With MS2, we obtain for WSi3C4 [P3m1] (remark: doubtful: it includes the strain energy of another functional's geometry) a formation energy of 0.13 eV/atom.
With LAK, we obtain for YScInN3 [P-3m1] (P-3m1 order with 33% unlike pairs) (remark: doubtful: it includes the strain energy of another functional's geometry) a formation energy of -1.28 eV/atom.
With LDA, we obtain for ScCdInO4 [No. 160] a formation energy of -2.34 eV/atom.
With optB88-vdW, we obtain for ordered MoS0.25Te1.75 [No. 8] a formation energy of -0.27 eV/atom.
Calculations on Ba2HfZrO6 [No. 123] with PBEsol yield a formation energy of -3.39 eV/atom.
Calculations on a freestanding sheet of MoSSe with PBEsol yield a formation energy of -0.84 eV/atom.
With PBE+D3(BJ), we obtain for α-BiI (C2/m (form 2) before relaxation) a formation energy of -0.50 eV/atom.
With r2SCAN+D3(BJ), we obtain for Ga4N3P [P-6m2] a formation energy of 0.23 eV/atom.
With PBE, we obtain for InGaAlAs3 [No. 156] a formation energy of -0.33 eV/atom.
Calculations on Ba2TiSnO6 [No. 225] with PBEsol yield a formation energy of -2.75 eV/atom.
Calculations on AgTlSe2 [No. 119] with r²SCAN yield a formation energy of -0.03 eV/atom.
Calculations on Mn2NiHgAl4 [No. 47] with PET-OMat-S (machine-learned potential) yield a formation energy of -0.16 eV/atom.
With PBEsol, we obtain for MnIr2NiAl4 [No. 65] a formation energy of -0.67 eV/atom.
With MACE-MPA-0 (machine-learned potential), we obtain for HfTiTaN3 [No. 164] (P-3m1 ordered phase, 33% dissimilar pairs) a formation energy of -1.52 eV/atom.
With SevenNet-0 (machine-learned potential), we obtain for In2ScAlO4 [No. 164] a formation energy of -2.23 eV/atom.
Calculations on Zn2InGa3O8 [No. 166] with r²SCAN yield a formation energy of -1.95 eV/atom.
Calculations on BiAlO3 [No. 99] with rSCAN (remark: doubtful: it includes the strain energy of another functional's geometry) yield a formation energy of -2.35 eV/atom.
Calculations on SnPb3Se2Te2 [No. 12] with MACE-MPA-0 (machine-learned potential) yield a formation energy of -0.46 eV/atom.
Calculations on SrAg2ZrSn2 [No. 160] with AM05 yield a formation energy of -0.30 eV/atom.
With r²SCAN, we obtain for ordered In0.2Ga0.8Bi [No. 160] (remark: doubtful: it includes the strain energy of another functional's geometry) a formation energy of -0.01 eV/atom.
With PBEsol, we obtain for HfTiC2 [Pmmn] a formation energy of -0.93 eV/atom.
Calculations on ordered Si0.5Ge2.5N4 [No. 6] with PBE (remark: doubtful: it includes the strain energy of another functional's geometry) yield a formation energy of -0.19 eV/atom.
Calculations on LaCrP3 [P63/mmc] with PBE yield a formation energy of -0.65 eV/atom.
With PBE, we obtain for GeSc2Te4 [I-4m2] a formation energy of -0.82 eV/atom.
Calculations on NiPt [No. 166] with r²SCAN (remark: doubtful: it includes the strain energy of another functional's geometry) yield a formation energy of -0.07 eV/atom. In experiments on NiPt (P4/mmm), the formation enthalpy is -19 kJ/mol, or -0.096 eV/atom (298 K, calorimetry).
With PBEsol, we obtain for Sr3Ru2S7 [No. 12] a formation energy of -1.09 eV/atom.
With r²SCAN, we obtain for BaSrHf2O6 [No. 123] a formation energy of -3.74 eV/atom.
Calculations on MnFeSb [No. 189] with r²SCAN yield a formation energy of 0.14 eV/atom.
With PET-OMAD-S (machine-learned potential), we obtain for L12 Cu3Au [No. 221] a formation energy of -0.05 eV/atom. In the lab, Cu3Au (Pm-3m) shows a formation enthalpy of -26.8 kJ/mol (L12).
Calculations on MgBNi3 [Pm-3m] with PBE yield a formation energy of -0.27 eV/atom.
Calculations on GeBiSb3Te7 [No. 156] with PBE (remark: doubtful: it includes the strain energy of another functional's geometry) yield a formation energy of -0.14 eV/atom.
With PBE, we obtain for HgS [No. 194] (remark: doubtful: it includes the strain energy of another functional's geometry) a formation energy of 0.07 eV/atom. When HgS (phase not stated) is measured, the formation enthalpy is -58.2 kJ/mol (298 K).